1. trirutile CuTa2O6, uniaxial strain ε = -4.5% along [110]: PBE0 (remark: doubtful) calculated band gap Eg 3.07 eV [measured: unstrained CuTa2O6 (phase not stated): band gap = 2.4 eV (approximate)]
2. Pd2CuGe (Fm-3m): HSE density of states within about 0.2 eV of the Fermi energy 0.318 states/eV per atom, average electron speed at the Fermi level 10.39 10⁵ m/s
3. PtLi7 (Fm-3m), (001) biaxial strain, ε∥ = +3%, ε⊥ = 0: r²SCAN (remark: doubtful) mean in-plane stress σ∥ (positive = tensile) 1.963 GPa
4. AlBrI2 (P-1), at 4 GPa: r2SCAN+D3(BJ) calculated band gap Eg 2.89 eV
5. RuCu3Al3 (R3m), uniaxial strain ε = +2% along [11-20]: PET-MAD-S 1.6 (machine-learned potential) total energy per atom referenced to zero strain 1.791 meV per atom, σ (uniaxial, tension positive) 2.066 GPa
6. TaPtNi2 (P4/mmm): HSE12s bulk modulus 258 GPa
7. InGa4AlSb6 (Pmm2): HSEsol strong-absorption onset (α = 10 μm⁻¹) 1.775 eV, reflectivity at 589 nm 41.04 %, n(589 nm) 4.383, k (589 nm) 0.873, n(193 nm) 0.943, k (193 nm) 2.468
8. SrPbCu4O6 (C2/m), -4.5% uniaxial strain along [100]: SevenNet-0 (machine-learned potential) cell volume per atom 13.7 Å3/atom
9. Mo4ReS9Te (Cm), (001) biaxial strain, ε = -2.4%: HSE06+D3(BJ) calculated band gap Eg 0.00 eV
10. VNi3Si2 (P-6m2): MS0 density of states within about 0.2 eV of the Fermi energy 0.683 states/eV per atom
11. SrSnO3 (Imma): PBEsol+D3(BJ) cell volume per atom 13.3 Å3/atom [measured: SrSnO3 (Pnma): volume = 13.13 Å³/atom (diffraction)]
12. TaHg5 (P4/mmm), same cell size and shape as TaAu5: PBEsol+SOC density of states within about 0.2 eV of the Fermi energy 0.497 states/eV per atom
13. MgCu2O3 (Cmmm): HISS calculated band gap Eg 0.00 eV [measured: MgCu2O3 (Pmmn): band gap = 1.0 eV]
14. Ir3Co13 (Cmm2): GGA-PBEsol calculated band gap Eg 0.00 eV
15. PN2F5 (Immm): rev-vdW-DF2 conduction-band effective mass 1.40 m0
16. NbMo6 (R-3m), (0001) biaxial strain, ε∥ = +2.4%, ε⊥ = 0: r²SCAN average nearest-neighbor distance 2.720 Å, minimum first-shell distance around Nb 2.772 Å, distance from Nb to its farthest first-shell neighbor 2.815 Å
17. BaCaCo2Si2 (P4mm): GGA-PBEsol E_f -0.53 eV atom⁻¹
18. Fe2PtPd3Ni2 (Pmmm): r²SCAN cell volume per atom 13.4 Å3/atom
19. Zr6O2N (P-31m): SevenNet-0 (machine-learned potential) cell volume per atom 15.7 Å3/atom
20. Mg6Si2NF (Fm-3m): r²SCAN unit-cell parameter a 8.523 Å, calculated density 2.522 g/cm^3, average nearest-neighbor distance 2.263 Å, minimum first-shell distance around Si 3.014 Å, distance from Si to its farthest first-shell neighbor 3.014 Å
21. Hf3CuCo2 (P-3m1): GGA-PBEsol E_f -0.30 eV atom⁻¹
22. LuAg2 (P6/mmm): GGA-PBEsol E_f -0.23 eV atom⁻¹
23. Ca2MgRu2 (Immm): BEEF-vdW density of states within about 0.2 eV of the Fermi energy 0.387 states/eV per atom
24. W2S2SeTe (P3m1), (0001) biaxial strain, ε = -2%: GW (G0W0@LDA) calculated band gap Eg 1.28 eV
25. Sr4PbSnS6 (C2/m): PET-MAD-S 1.6 (machine-learned potential) E_f -1.85 eV atom⁻¹
26. Co2Ag2Ru (I4mm): PET-OMat-S (machine-learned potential) E_f 0.29 eV atom⁻¹
27. Mg2SnSiAs4 (I-4): HSE calculated smallest valence-to-conduction band gap at the same k-point 1.911 eV, median of the energy distribution of optical transitions 4.768 eV
28. MoPdSi (Pnma): r²SCAN Debye temperature ΘD from the average sound velocity 406.4 K
29. CdTiSi2O7 (C2): r²SCAN calculated smallest valence-to-conduction band gap at the same k-point 3.414 eV
30. AgSO3 (P21/m): HSE calculated smallest valence-to-conduction band gap at the same k-point 2.761 eV, directionally averaged hole effective mass (harmonic mean) 1.283 m0
31. SrMgO4 (C2): MACE-MPA-0 (machine-learned potential) isotropic shear modulus μ (Hill approximation) 36.08 GPa, E_Hill 95.72 GPa, Poisson's ratio (Hill) 0.326, vL (polycrystal) 6.039 km s⁻¹, isotropic aggregate VS 3.067 km s⁻¹, Debye temperature ΘD from the average sound velocity 438.7 K
32. HfZr2TiTe8 (P2/m), external pressure of 4 GPa: HSE06+D3(BJ) cell volume per atom 24.9 Å3/atom